Simulation summary

| crystal | space group | case | expt. | theory | calculated min. direct gap [eV] |
|---|---|---|---|---|---|
| SnSSe | P3m1 | - | - | rev-vdW-DF2 | 0.678 |
| GeSi7 | Cm | - | - | GFN1-xTB (tight binding) | 0.724 |
| Mg2CdZnO4 | P4/mmm | +2% isotropic strain within the (110) plane | - | PBE | 2.006 |
| In5AlAs6 | Cm | uniaxially strained by +3% along [100] | - | r2SCAN | 0.249 |
| HfTi3O8 | Cmmm | - | - | HSE06 | 3.584 |
| α-Si3N4 | P31c | uniaxially strained by +1.6% along [11-20] | unstrained Si3N4 (P31c): optical gap 5.6 eV (powder, diffuse reflectance edge) | GFN1-xTB (tight binding) | 4.990 |
| InAlP2 | P3m1 | +1% isotropic strain within the (0001) plane | In0.5Al0.5P (zincblende random alloy, F-43m): smallest direct gap 2.6 eV (film, low-temperature optical absorption) | PBE+D3 | 1.284 |
| TiSi3O8 | C222 | - | - | HSE06 | 5.019 |
| ZrS2 | Pca21 | - | - | PBEsol | 1.119 |
| Rb2Pd3Te4 | Fddd | - | - | PBE | 0.639 |
| W2Mo2STe7 | Pm | uniaxially strained by +1% along [100] | - | LDA | 0.719 |
| beta-TaNO | P21/c | +0.75% uniaxial strain along [100] | unstrained TaNO (P21/c): smallest direct gap 2.67 eV (powder, optical) | HSE06@PBE | 3.563 |
| WSe3 | P-42_1m | -0.8% isotropic strain within the (001) plane | - | HSE06 | 0.982 |
| Ta2O5 | Pmmn | +1.5% isotropic strain within the (001) plane | unstrained Ta2O5 (Amm2): band gap 4.0 eV (powder, diffuse reflectance) | HSE06 | 4.209 |
| CsRbScTlCl6 | F-43m | - | - | PBE0 | 5.204 |
| W4S7Se | P3m1 | uniaxially strained by +2.4% along [1-100] | - | r²SCAN+rVV10 | 1.381 |
| wurtzite SiGe | - | - | - | HSE06 | 1.010 |
| Hf3ZrO8 | P1 | +1.5% biaxial strain in the (001) plane | - | GLLB-SC | 7.310 |
| Sb2Se3 | - | 2D form | - | PBE+D4 | 0.889 |
| LaYAl2O6 | P4/mmm | - | - | HSE06@PBE | 5.080 |
| Cd2MgSe3 | P3m1 | uniaxially strained by +1.5% along [1-100] | - | r²SCAN0 | 2.962 |
| Sn2S3Se | Cm | at p = 6 GPa | - | r²SCAN+D3(BJ) | 1.070 |
| RbLaS2 | R-3m | -1.2% isotropic strain within the (10-10) plane | - | HSE06@PBE | 3.761 |
| Al2CS | R3m | - | - | GW (G0W0@PBEsol) | 2.612 |
| ZrGe2SiO8 | C2 | - | - | HSE06@PBE | 6.171 |
| CsSnI2Br perovskite | P4/mmm | - | CsSnI2Br (alloy, Pm-3m): band gap 1.41 eV (film, 295 K, diffuse reflectance) | GW (G0W0@PBE) | 0.641 |
| KBeN | Cmce | - | - | HSEsol | 2.777 |
| BaSrHf2O6 | P4/mmm | -0.8% isotropic strain within the (001) plane | - | HSE06@PBE | 5.656 |
| hexagonal Ge2Sb2Te5 | P-3m1 | uniaxially strained by +2% along [11-20] | unstrained Ge2Sb2Te5 (hexagonal, P-3m1): optical gap 0.5 eV | r2SCAN | 0.182 |
| CaMg2PBi | P3m1 | +2.4% isotropic strain within the (11-20) plane | - | PBE0@PBE | 1.585 |
| MoSeTe | R3m | +1.2% isotropic strain within the (0001) plane | - | PBE+D3(BJ) | 1.258 |
| beta-Ag2HgI4 | - | +2.4% isotropic strain within the (001) plane | Ag2HgI4 (I-4): band gap 2.45 eV (nanostructure, diffuse reflectance) | HSE06@PBE | 2.155 |